First-principles data

Formula	Symmetry	Case	expt.	Functional	Remark	Result
potassium silver manganese chloride (KAgMnCl₆)	P312, no. 149	-	-	r2SCAN	-	density 2.735 g/cm³; mean distance to the nearest neighbour 2.433 Å; lattice constant a 6.686 Å; mean distance from the Ag site to its 6 nearest neighbours 2.717 Å
Mg₃CdN₂O	P4/mmm, no. 123	-	-	r2SCAN	-	density 4.604 g/cm³; mean distance to the nearest neighbour 2.067 Å; lattice constant a 3.094 Å; lattice constant c 8.642 Å; mean distance from the Cd site to its 2 nearest neighbours 2.070 Å
LaAg₂Ga₂ intermetallic	I4/mmm, no. 139	-	-	r2SCAN	-	density 7.801 g/cm³; mean distance to the nearest neighbour 2.713 Å; lattice constant a 4.486 Å; lattice constant c 10.45 Å; mean distance from the Ga site to its 5 nearest neighbours 2.600 Å
Hf₂Pt₂S₆TeSe	P1, no. 1	-	-	r2SCAN+D3(BJ)	-	density 7.298 g/cm³; mean distance to the nearest neighbour 2.446 Å; lattice constant a 6.654 Å; lattice constant b 7.095 Å; lattice constant c 7.095 Å; mean distance from the Hf site to its first shell of neighbours 2.545 Å
NiAl₂Cu₅ intermetallic	Pmmm, no. 47	-	-	r2SCAN	-	density 7.451 g/cm³; mean distance to the nearest neighbour 2.533 Å; lattice constant a 2.696 Å; lattice constant b 5.140 Å; lattice constant c 6.920 Å; mean distance from the Al site to its 12 nearest neighbours 2.573 Å
Ag₂CdSnSSe₃	Amm2, no. 38	-	-	r2SCAN	-	density 5.449 g/cm³; mean distance to the nearest neighbour 2.533 Å; lattice constant a 8.408 Å; lattice constant b 8.389 Å; lattice constant c 12.37 Å
In₅AlP₄Sb₂	Pm, no. 6	-	-	r2SCAN	-	density 4.827 g/cm³; mean distance to the nearest neighbour 2.543 Å; lattice constant a 7.417 Å; lattice constant b 4.285 Å; lattice constant c 10.48 Å; β of the conventional cell 90.03 °
K₂Pd intermetallic	P6/mmm, no. 191	-	-	r2SCAN	-	density 3.511 g/cm³; mean distance to the nearest neighbour 3.231 Å; lattice constant a 5.394 Å; lattice constant c 3.466 Å; mean distance from the Pd site to its 14 nearest neighbours 3.550 Å
C₇H₆N₄Te	P1̄, no. 2	-	-	HSE06+D3	-	density 2.148 g/cm³; mean distance to the nearest neighbour 1.242 Å; lattice constant a 4.019 Å; lattice constant b 8.297 Å; lattice constant c 12.89 Å; mean distance from the Te site to its 2 nearest neighbours 2.021 Å
gold zinc indium selenide (AuZnInSe₃)	Cc, no. 9	P1 ordering, 71% unlike pairs	-	PBEsol	-	density 6.687 g/cm³; mean distance to the nearest neighbour 2.479 Å; lattice constant a 7.242 Å; lattice constant b 12.42 Å; lattice constant c 7.207 Å; β of the conventional cell 109.8 °
molybdenum tin platinum telluride (MoSnPtTe₆)	Cm, no. 8	-	-	r2SCAN	-	density 7.513 g/cm³; mean distance to the nearest neighbour 2.706 Å; lattice constant a 13.95 Å; lattice constant b 3.934 Å; lattice constant c 9.555 Å; β of the conventional cell 97.70 °
molysite (FeCl₃)	R3̄, no. 148	-	density 2.898 g/cm³ (298 K), a = 6.065, c = 17.44 Å (BiI3 type, 4 K)	r2SCAN+rVV10	not the ground state	density 2.937 g/cm³; mean distance to the nearest neighbour 2.383 Å; lattice constant a 6.049 Å; lattice constant c 17.36 Å; mean distance from the Cl site to its 2 nearest neighbours 2.383 Å
copper lead fluoride (CuPbF₆)	P3̄1c, no. 163	-	-	r2SCAN	-	density 5.892 g/cm³; mean distance to the nearest neighbour 1.985 Å; lattice constant a 5.094 Å; lattice constant c 9.652 Å; mean distance from the Pb site to its 6 nearest neighbours 2.107 Å
MnAlSn intermetallic	P4/nmm, no. 129	-	-	PBEsol	-	density 6.591 g/cm³; mean distance to the nearest neighbour 2.622 Å; lattice constant a 4.059 Å; lattice constant c 6.136 Å; mean distance from the Sn site to its 9 nearest neighbours 2.800 Å
silver gold phosphide (AgAu₅P)	P4/mmm, no. 123	-	-	PBEsol	-	density 15.43 g/cm³; mean distance to the nearest neighbour 2.653 Å; lattice constant a 4.180 Å; lattice constant c 6.924 Å; mean distance from the Ag site to its 12 nearest neighbours 2.904 Å
C2H4FNS	P-1	-	-	r2SCAN+D3(BJ)	-	density 1.578 g/cm³; mean distance to the nearest neighbour 1.192 Å; lattice constant b 5.821 Å; mean distance from the S site to its first shell of neighbours 1.668 Å
Nb₄Mo₂Si₃Ge	Cm, no. 8	-	-	r2SCAN	-	density 7.694 g/cm³; mean distance to the nearest neighbour 2.523 Å; lattice constant a 13.23 Å; lattice constant b 7.101 Å; lattice constant c 9.358 Å; β of the conventional cell 135.0 °
yttrium indium ruthenium oxide (YInRu₂O₇)	Imma, no. 74	-	-	r2SCAN	not the ground state	density 6.725 g/cm³; mean distance to the nearest neighbour 2.030 Å; lattice constant a 7.058 Å; lattice constant b 7.199 Å; lattice constant c 10.06 Å; mean distance from the Ru site to its 6 nearest neighbours 1.987 Å
lanthanum titanium zirconium oxide (La₄TiZrO₁₀)	Amm2, no. 38	-	-	r2SCAN	-	density 5.186 g/cm³; mean distance to the nearest neighbour 2.120 Å; lattice constant a 10.98 Å; lattice constant b 4.180 Å; lattice constant c 11.93 Å; mean distance from the Ti site to its 6 nearest neighbours 2.045 Å
rubidium lanthanum oxide (RbLaO₂)	R3̄m, no. 166	-	a = 3.739, c = 19.64 Å (diffraction)	PBEsol	-	density 5.517 g/cm³; mean distance to the nearest neighbour 2.576 Å; lattice constant a 3.711 Å; lattice constant c 19.41 Å; mean distance from the O site to its 3 nearest neighbours 2.445 Å
SrRh₂SiGe	Fmm2, no. 42	Fmm2-ordered	-	r2SCAN	-	density 7.075 g/cm³; mean distance to the nearest neighbour 2.557 Å; lattice constant a 5.873 Å; lattice constant b 17.62 Å; lattice constant c 10.73 Å
GeP	R3̄m, no. 166	-	GeP (tetragonal high-pressure phase (distorted NaCl), quenched, I4mm): density 4.9 g/cm³ (X-ray density)	r2SCAN+D3(BJ)	-	density 3.981 g/cm³; mean distance to the nearest neighbour 2.334 Å; lattice constant a 3.619 Å; lattice constant c 22.86 Å; mean distance from the Ge site to its 4 nearest neighbours 2.361 Å
Sc₂Ag₂Cu₂InSn	P4̄m2, no. 115	-	-	r2SCAN	-	density 7.795 g/cm³; mean distance to the nearest neighbour 2.840 Å; mean distance from the Sn site to its 8 nearest neighbours 2.855 Å
CdSnP2	Pmn21	-	CdSnP2 (chalcopyrite, I-42d): density 4.85 g/cm³ (298 K, X-ray)	r2SCAN	-	density 4.720 g/cm³; mean distance to the nearest neighbour 2.492 Å
mercury copper sulfide (HgCu₄S₅)	I4̄, no. 82	-	-	r2SCAN	-	density 5.471 g/cm³; mean distance to the nearest neighbour 2.267 Å; lattice constant a 8.349 Å; lattice constant c 5.356 Å; mean distance from the Cu site to its 4 nearest neighbours 2.245 Å
Hf₃MoC₂N₂	R3̄m, no. 166	-	-	r2SCAN	-	density 12.41 g/cm³; mean distance to the nearest neighbour 2.234 Å; lattice constant a 3.191 Å; lattice constant c 31.10 Å; mean distance from the Mo site to its 6 nearest neighbours 2.227 Å
K₅H₄Br	R3̄m, no. 166	-	-	r2SCAN	-	density 1.823 g/cm³; mean distance to the nearest neighbour 2.914 Å; lattice constant a 4.157 Å; lattice constant c 51.03 Å; mean distance from the Br site to its 6 nearest neighbours 3.201 Å
hafnium tin platinum selenide (HfSn₂PtSe₈)	P2/m, no. 10	-	-	HSE06+D3	-	density 6.712 g/cm³; mean distance to the nearest neighbour 2.583 Å; lattice constant a 6.303 Å; lattice constant b 7.449 Å; lattice constant c 6.548 Å; β of the conventional cell 90.54 °
ordered SnAs₀.₇₅P₀.₂₅	Pm3̄m, no. 221	-	-	PBEsol	-	density 6.661 g/cm³; lattice constant a 5.668 Å; mean distance from the Sn site to its 6 nearest neighbours 2.834 Å
Pd5GeP	P4/mmm	-	-	r2SCAN	-	density 10.10 g/cm³; mean distance to the nearest neighbour 2.512 Å; lattice constant a 3.900 Å; lattice constant c 6.872 Å; mean distance from the Ge site to its 12 nearest neighbours 2.788 Å
Mo₂Co₃Si Laves phase	-	-	-	r2SCAN	-	density 9.292 g/cm³; mean distance to the nearest neighbour 2.422 Å; lattice constant a 4.723 Å; mean distance from the Mo site to its 16 nearest neighbours 2.752 Å
CaMn₂Bi₂ intermetallic	P3̄m1, no. 164	-	-	PBEsol	not the ground state	density 7.130 g/cm³